First-principles data

WC run on C [Fd-3m], at p = 3 GPa finished: mean atomic volume = 5.7 Å^3/atom [experiment: C (Fd-3m) at ambient pressure: volume = 5.67 Å³/atom (303 K, diffraction)]
LDA run on LaPt2Si [R-3m], constrained to the LaNi2Si lattice finished: N(E) within ~0.2 eV of EF = 0.449 states/eV per atom, mean Fermi speed = 6.535 10⁵ m/s
PBE run on Ag2Ga2SeSTe2, nanosheet finished: N(E) within ~0.2 eV of EF = 0.326 states/eV per atom
GFN1-xTB (tight binding) run on PbSiGe6 [Amm2], -1.6% uniaxial deformation along [010] (remark: doubtful: the k-mesh, or the interpolation on it, may be too coarse) finished: N(E) within ~0.2 eV of EF = 0.069 states/eV per atom
PBEsol run on Co4GeSi3 [R3], under biaxial strain of -1.5% in the (0001) plane finished: mean atomic volume = 10.7 Å^3/atom
PBE+D3(BJ) run on Janus SnSSe, under biaxial strain of +1.2% in the (0001) plane finished: strain perpendicular to the (0001) plane = -1.283 %
SevenNet-0 (machine-learned potential) run on ThSn2O6 [P-31m] finished: bulk modulus B0 = 150 GPa
r2SCAN run on HfNbCN [P-6m2] finished: N(E) within ~0.2 eV of EF = 0.396 states/eV per atom, mean Fermi speed = 6.049 10⁵ m/s
r2SCAN run on PbZrO3 [Pbam] finished: mean atomic volume = 14.4 Å^3/atom [experiment: volume = 14.27 Å³/atom (100 K, diffraction)]
PBE run on SiO2 [P6522] finished: computed VBM–CBM gap = 5.61 eV [experiment: SiO2 (amorphous): band gap = 8.9 eV (approximate)]
rev-vdW-DF2 run on ScGe2SbTe5 [P3m1] finished: computed smallest direct gap = 0.463 eV
r2SCAN run on Na2SrCdSb2 [Pmc21] finished: polycrystalline transverse sound velocity = 1.873 km/s, Debye temperature from elastic constants = 201.0 K
PET-OMat-S (machine-learned potential) run on WMoNi2 [Pmm2] finished: mean atomic volume = 13.2 Å^3/atom
PET-MAD-S 1.6 (machine-learned potential) run on delafossite CuRhO2 [R-3m] finished: mean atomic volume = 11.7 Å^3/atom [experiment: volume = 11.71 Å³/atom (diffraction)]
PBEsol run on K3W2OBr10 [I4/mmm] finished: mean atomic volume = 30.1 Å^3/atom
LDA run on Cs2Sn2Cl3Br3 [P-4m2], +2.4% uniaxial deformation along [100] finished: energy difference ΔE with respect to the unstrained lattice = 2.378 meV per atom, applied uniaxial stress (σ > 0 for tension) = 1.049 GPa